First-principles data

Crystal  Symmetry  Method  Formation energy from the elements [eV per atom]  experiment
PrCsS2  R-3m  r²SCAN+rVV10  -2.13  -
Zn3HgSe2S2  Fmm2  HSE  -0.75  -
CoNiAgO4  Pna21  HSEsol  -0.90  -
BiSbTe4  Cm  r²SCAN+rVV10  -0.13  -
MnLa3N5  I4/mcm  r²SCAN  -1.25  -
InPbBi  P63mc  r²SCAN+rVV10  0.02  -
Be2SiP2Se  I-4m2  r²SCAN  -0.60  -
Hf3O  R-3c  r²SCAN  -1.49  -
CuBS2  Pna21  r²SCAN+rVV10  -0.47  -
CsCl-type IrLu  -  r²SCAN  -1.01  formation enthalpy = -171 kJ/mol, or -0.886 eV/atom (298 K, high temperature calorimetry)
TiCuGd2O6  P21/c  r²SCAN+U  -3.09  -
Zn2CuZr  Fm-3m  r²SCAN  -0.19  -
AlK6O3  P-1  r²SCAN  -1.49  -
L12 triiron aluminide  -  r²SCAN  -0.18  Fe3Al (Fm-3m): formation enthalpy = -78 kJ/mol (assessed experimental data)
Au3V2N  P-3m1  r²SCAN  -0.51  -
Al2InTlAs4  I-4  r²SCAN+rVV10  -0.37  -
BeHgTe2  I-42d  r²SCAN  -0.31  -
BiTlNaK  P4/nmm  r²SCAN  -0.41  -
GaCsSb2  Pna21  r²SCAN+rVV10  -0.45  -
BiYCl6  R3  r²SCAN  -1.89  -
LiRb3Br4  R-3c  r²SCAN+rVV10  -1.90  -
K6NaGeVO8  P21  HSE  -1.91  -
Fe5W2Ta3Li3Ge5  C2  r²SCAN+rVV10  -0.12  -
TiZrScB6  P-6m2  r²SCAN  -1.01  -